Calculated properties

| Formula | Symmetry | System | lab value | Method | Remark | Result |
|---|---|---|---|---|---|---|
| tetragonal PdS | - | - | a = 6.429, c = 6.608 Å (PdS type, tP16), density 6.731 g/cm³ (vysotskite, from unit cell) | DFT (PBE) | - | a 6.508 Å; lattice parameter c 6.666 Å; mass per unit volume 6.515 g/cm³; avg. NN distance r_NN 2.347 Å; minimum Pd–neighbor distance d_min 2.336 Å |
| α-GeSe | Pnma, orthorhombic | - | band gap 1.2 eV (optical) | GW (G0W0 from PBEsol) | - | theoretical electronic band gap 0.85 eV |
| In4AsSb3 | Cm | - | - | PET-MAD-S 1.6 (machine-learned potential) | - | volume 33.2 Å3/atom |
| Au2PbGeSe4 | I-4, tetragonal | - | - | DFT (PBEsol) | doubtful: the gap is so narrow that the bands may be crossed or inverted | theoretical electronic band gap 0.13 eV |
| TiSnS4 | Imma, orthorhombic | - | - | DFT (r2SCAN) | - | theoretical smallest valence-to-conduction band gap at the same k-point 0.157 eV |
| LuAuGe | P6_3mc, hexagonal | - | - | AM05 | doubtful | density of electronic states g(E) within roughly 0.2 eV on either side of the Fermi level 0.152 states/eV per atom |
| ordered Ge0.5Si0.5O2 | C2, monoclinic | - | - | rigid-ion Morse (force field) | - | volume 17.6 Å3/atom |
| NbMoS4 | - | sheet, +1% biaxial strain in its plane | - | DFT (PBE) | - | density of electronic states g(E) within roughly 0.2 eV on either side of the Fermi level 0.459 states/eV per atom; strain energy 2.437 meV atom⁻¹; avg. in-plane σ_2D (tension > 0) 1.406 N/m |
| Al2NP | P3m1 | - | - | PET-OMat-S (machine-learned potential) | without LO-TO splitting | ω_max(Γ) 626 1/cm |
| PbZrO3 | P4mm, tetragonal | - | PbZrO3 (Pbam): volume 14.27 Å³/atom (100 K, diffraction) | DFT (r2SCAN) | - | volume 14.6 Å3/atom |
| Li4MnCo3O8 | R-3m, rhombohedral | - | - | DFT (PBEsol) | doubtful | density of electronic states g(E) within roughly 0.4 eV on either side of the Fermi level 0.294 states/eV per atom |
| Ti5C2N3 | I4/mmm, tetragonal | - | - | DFT (PBE) | - | volume 9.8 Å3/atom |
| Pb2AlNbO6 | Pmm2, orthorhombic | - | - | MACE-MPA-0 (machine-learned potential) | - | E_f -2.24 eV/atom |
| Mg3H4O5 | P-3m1 | -2% uniaxial strain along [1-100] | - | PBEsol+D3 | - | theoretical smallest valence-to-conduction band gap at the same k-point 4.176 eV |
| Mn3Ni2AgP3 | Amm2, orthorhombic | (001) plane strained biaxially by -1.6% | - | MACE-MPA-0 (machine-learned potential) | - | volume 12.7 Å3/atom |
| Pb3CdTe4 | P4/mmm, tetragonal | - | - | DFT (PBEsol) | - | relative energy E_rel (reference: Imma ordering) 6.223 meV atom⁻¹ |